First-principles data

| formula | space group | system | experiment | theory | remark | result |
|---|---|---|---|---|---|---|
| orthorhombic Li2AgCl3 | Immm, #71 | (100)-plane biaxial strain: +0.8% | - | PBEsol | - | static dielectric constant ε0 22 |
| rhombohedral NaAg4Sn2 | R-3m, #166 | - | - | PBEsol | - | ΔEf 0.0 eV/atom |
| SnGePCl | - | sheet, +1.5% biaxial strain in its plane | - | HSE03 | - | ionisation energy 5.8 eV |
| monoclinic Mo4Te7S | Cm, #8 | (001)-plane biaxial strain: -1.5% | - | rev-vdW-DF2 | - | elastic strain energy 3.703 meV atom⁻¹; half-trace of the in-plane stress tensor (compression negative) -1.577 GPa |
| rhombohedral PbMgSeTe | R3m, #160 | - | - | r2SCAN | - | calculated band gap Eg 0.9 eV |
| rhombohedral KYF4 (potassium yttrium tetrafluoride) | R-3m, #166 | -1.2% axial strain in the [11-20] direction | - | PET-MAD-S 1.6 (machine-learned potential) | - | elastic strain energy 0.586 meV atom⁻¹; uniaxial stress (+ tensile, − compressive) -1.008 GPa |
| HfZrNbN3 | I4mm | +1.6% biaxial strain in the (001) plane | - | PBEsol | - | near-Fermi-level density of states (DOS, window half-width ≈ 0.2 eV) 0.370 states/eV per atom; elastic strain energy 11.88 meV atom⁻¹; half-trace of the in-plane stress tensor (compression negative) 10.48 GPa |
| rhombohedral PbSi7 | R3m, #160 | - | - | PBEsol | - | V/N 22 Å^3/atom |
| orthorhombic MgSiN2 | Pna21 | - | MgSiN2 (Pna21): smallest direct gap 6.35 eV (film, optical transmittance) | RPBE | - | calculated minimum vertical band gap 4.617 eV |
| orthorhombic In2GaP3 | Imm2, #44 | +2.25% [010]/[100] shear strain | - | HSE06@PBE | - | calculated band gap Eg 1.6 eV |
| MoAlGe | P3212 | +2.4% biaxial strain in the (0001) plane | - | PBEsol | - | lattice constant a 4.919 Å; c lattice constant 6.597 Å; density 7.046 g/cm³; nearest-neighbor distance averaged over all atoms 2.613 Å; min. Ge–1NN distance 2.613 Å; longest Ge bond length in the first coordination shell 2.850 Å |
| orthorhombic HfZrTi2O8 | Pmm2, #25 | +2.4% axial strain in the [001] direction | - | MACE-MPA-0+D3(BJ) (machine-learned potential) | without LO-TO splitting | highest optical phonon frequency at Γ 643 cm^-1 |
| WS2 | P63/mmc | +4.5% uniaxial strain along [1-100] | - | PBE+D3(BJ) | - | lowest zone-center optical phonon frequency (negative if imaginary) 27.27 cm^-1 |
| elpasolite Rb2NaAlF6 | Fm-3m | - | - | TPSS | - | calculated band gap Eg 7.3 eV |
| orthorhombic WMo | Cmmm, #65 | (001)-plane biaxial strain: -2% | - | PBE | - | lattice constant a 3.109 Å; lattice parameter b 4.402 Å; c lattice constant 13.70 Å; density 14.87 g/cm³; nearest-neighbor distance averaged over all atoms 2.695 Å; min. Mo–1NN distance 2.695 Å |
| fluorite-type purple plague | - | lattice fixed to that of AuGa2 | - | LAK | - | near-Fermi-level density of states (DOS, window half-width ≈ 0.2 eV) 0.304 states/eV per atom; average Fermi velocity 11.25 10⁵ m/s |